Compound, Space group, Case, Theory, Remark, Result, experiment
Al3AsSb2, I-4m2, -, PET-OMat-S (machine-learned potential), without LO-TO splitting, highest phonon wavenumber at q = 0 (without LO–TO splitting) 344 cm⁻¹, -
TaWN, P4/nmm, -, DFT-PBEsol, -, volume per atom 12.3 Å³/atom, -
Al2InN3, P-3m1, -, PET-OMat-S (machine-learned potential), -, ΔH_f -0.63 eV/atom, -
CaZn3O4, P-43m, -, SevenNet-l3i5 (machine-learned potential), -, Voigt–Reuss–Hill shear modulus 27.52 GPa; polycrystalline Young's modulus (Hill) 76.17 GPa; C11 129.9 GPa; C12 98.87 GPa; C44 40.40 GPa; Poisson's ratio ν_H in the Hill approximation 0.384, -
zinc-blende aluminum monophosphide, -, -4.5% biaxial strain in the (001) plane, GFN1-xTB (tight binding), -, ΔE vs. the undeformed cell 31.12 meV atom⁻¹; direction-averaged in-plane stress σ_ip (positive for tension) -5.457 GPa, -
cubic potassium metatantalate, -, -0.75% biaxial strain in the (001) plane, DFT-PBEsol, without LO-TO splitting, highest phonon wavenumber at q = 0 (without LO–TO splitting) 560 cm⁻¹, "unstrained KTaO3 (Pm-3m): highest zone-centre phonon 543 cm⁻¹ (powder, 300 K, infrared reflectivity)"
L12 ScGa3, Pm-3m, -, optB88-vdW, -, N(E) within ~0.2 eV of E_F 0.416 states/eV per atom, -
Al4As3N, P-43m, -, DFT (LDA), -, calculated bandgap 0.00 eV, -
AgNCO, R3m, -, DFT-PBEsol, -, calculated bandgap 1.72 eV, -
AgCuRu, P3m1, -, PET-OMat-S (machine-learned potential), -, Voigt–Reuss–Hill shear modulus 59.91 GPa; polycrystalline Young's modulus (Hill) 160.0 GPa; C11 290.3 GPa; C12 139.2 GPa; C13 93.73 GPa; C33 241.9 GPa, -
RuOs3Si4, Im-3m, -, DFT (LDA), -, ΔH_f -0.47 eV/atom, -
cubic mercury difluoride, -, -, DFT-HSE06, -, calculated min. direct gap 2.876 eV, -
WTaCuAl5, P4/mmm, -, DFT-PBEsol, -, C33 297.8 GPa; C44 106.9 GPa; Poisson's ratio ν_H in the Hill approximation 0.241; longitudinal sound velocity v_l (polycrystalline) 5.969 km/s; transverse wave speed c_T in a polycrystalline solid 3.486 km/s; θ_D from elastic constants 468.2 K, -
Ti4CN3, Pm-3m, -, DFT-r2SCAN, doubtful: it includes the strain energy of another functional's geometry, alloy formation enthalpy from the Fm-3m parent compounds TiC and TiN -24.32 meV atom⁻¹, -
B2 MgLa, Pm-3m, +2% uniaxial strain along [001], DFT (LDA), -, volume per atom 28.9 Å³/atom, unstrained MgLa (Pm-3m): volume 31.29 Å³/atom (diffraction)
LiNi2Ge, Fm-3m, on the lattice of LiNi2Sn, DFT-PBEsol, -, C44 55.34 GPa; largest local magnetic moment (spin contribution) 0.000 Bohr magnetons; Poisson's ratio ν_H in the Hill approximation 0.333, -